DFT results

Calculations on ZrMnCoPb (space group F-43m) with DFT-HSE06 (remark: not the ground state; doubtful: the cells may be in different spin or electronic states, so their differences needn't come from the stated change) yield a net magnetic moment of 1.14 μB per atom.

Calculations on Zr2Al3 (space group Fdd2) with vdW-DF3-opt1 (remark: doubtful: it includes the strain energy of another functional's geometry) yield a formation energy of -0.53 eV per atom. Measurements on Zr2Al3 (Fdd2) find a formation enthalpy of -270 kJ/mol (Knudsen effusion).

With DFT-r2SCAN, we obtain for TiMoMgC (space group P63mc) a density of states within about 0.4 eV of the Fermi level of 0.606 states/eV per atom.

Calculations on LiTaO2 (space group P63/mmc) with DFT-r2SCAN yield a formation energy of -2.62 eV per atom.